Compound	Space group	Case	experiment	Functional	Remark	Result
PbTiO3	C2/m	-	-	HSE06	-	mean distance between the titanium site and the 6 closest atoms 1.976 Å
cubic Nb₃Zn	Pm-3m	-	-	PET-OMat-S (machine-learned potential)	-	softest optical mode frequency at q = 0 (negative if unstable) 175.3 cm⁻¹
cubic In₄Co₄BiSb₃	P-43m	-	-	MACE-MPA-0 (machine-learned potential)	-	bulk modulus 72 GPa
rhombohedral CdZnS₂	R3m	-2.4% [0001] uniaxial strain, lateral dimensions fixed	-	AM05	-	strain energy per atom 5.048 meV atom⁻¹; σ (uniaxial, tension positive) -3.060 GPa
Cd2ZnSe3	I-4m2	at 6 GPa	Cd2ZnSe3 (alloy, P63mc) at ambient pressure: band gap = 1.99 eV (295 K, photoluminescence)	r²SCAN0	-	theoretical smallest valence-to-conduction band gap at the same k-point 2.873 eV
SrCaAs2	P-6m2	-	-	PET-MAD-S 1.6+D3(BJ) (machine-learned potential)	-	atomic volume 28.2 Å³ per atom
NaY2AgSe4	P2/m	-2% uniaxial strain along [010]	-	PBEsol	without LO-TO splitting	top zone-centre optical mode 220 cm⁻¹
trigonal Sc₃HfSn₂N₂	P3m1	-	-	PBEsol	-	electronic DOS in a window of about ±0.2 eV centered on the Fermi energy 0.354 states/eV per atom; arithmetic mean of the Voigt and Reuss shear moduli 82.97 GPa; Young's modulus (Voigt–Reuss–Hill average) 204.5 GPa; elastic stiffness c11 238.0 GPa; elastic stiffness c12 68.69 GPa; elastic stiffness c13 73.27 GPa
Ti2Ge2O7	C2/m	on the lattice of Ti2Si2O7	-	HSE06	doubtful	theoretical Eg 2.18 eV
tetragonal MgRh₂AgB	P4/mmm	-	-	TM	-	formation enthalpy -0.20 eV/atom
cubic Pb₄SeS₃	Pm-3m	-	-	HSE06	doubtful: it includes the strain energy of another functional's geometry	ΔE_mix vs. Fm-3m PbSe and Fm-3m PbS 10.47 meV atom⁻¹
cubic Na₂RuZnC₆N₆	Fm-3m	-	-	MACE-MPA-0 (machine-learned potential)	-	arithmetic mean of the Voigt and Reuss shear moduli 8.88 GPa; Young's modulus (Voigt–Reuss–Hill average) 25.50 GPa; elastic stiffness c11 92.82 GPa; elastic stiffness c12 51.83 GPa; elastic stiffness c44 4.68 GPa; Poisson's ratio (Hill) 0.435
tetragonal NbRh	P4/mmm	-	-	LDA	without LO-TO splitting	top zone-centre optical mode 228 cm⁻¹
V6PtGa	Pm-3	-	-	HSE06	-	theoretical Eg 0.00 eV
Zn3CdSn8	Pm-3m	-	-	HSE06	doubtful: differences from other cells or methods may come from unequal k-meshes, smearings or other settings	softest optical mode frequency at q = 0 (negative if unstable) 42.21 cm⁻¹
orthorhombic Ag₂GeTe₂S	Cmc2₁	under 3 GPa pressure	-	PBEsol	-	atomic volume 25.5 Å³ per atom
monoclinic KAsF₄	C2	-	-	PET-MAD-S 1.6 (machine-learned potential)	without LO-TO splitting	top zone-centre optical mode 608 cm⁻¹
tetragonal HgZn₄Te₄S	I-4	-	-	r2SCAN	-	elastic stiffness c33 72.50 GPa; elastic stiffness c44 32.33 GPa; largest normal-mode wavenumber at the simulation cell's Brillouin-zone center 276.8 cm⁻¹; ΔE_mix vs. I-4 HgZn₄S₅ and I-4 HgZn₄Te₅ 15.35 meV atom⁻¹; Poisson's ratio (Hill) 0.299; speed of sound (longitudinal, polycrystalline) 3.727 km s⁻¹
orthorhombic AgInSSe	I2₁2₁2₁	-	-	WC	-	theoretical Eg 0.24 eV
RbHSe	P21/m	-	-	PBEsol	without LO-TO splitting	top zone-centre optical mode 2282 cm⁻¹
triclinic Pb₄CdHgS₄Se₂	P1	-	-	LDA	-	formation enthalpy -0.47 eV/atom
orthorhombic BaGaSi	Pmmm	-	-	HSE06	-	theoretical Eg 0.00 eV
orthorhombic Ta₅V	Cmmm	(010) biaxial strain, ε = +2.25%	-	HSE06	without LO-TO splitting	top zone-centre optical mode 229 cm⁻¹
tetragonal Au₂CdGeTe₄	I-42m	-	-	PBEsol	-	electronic DOS in a window of about ±0.2 eV centered on the Fermi energy 0.148 states/eV per atom; arithmetic mean of the Voigt and Reuss shear moduli 14.79 GPa; Young's modulus (Voigt–Reuss–Hill average) 40.54 GPa; elastic stiffness c11 65.28 GPa; elastic stiffness c12 46.72 GPa; elastic stiffness c13 46.72 GPa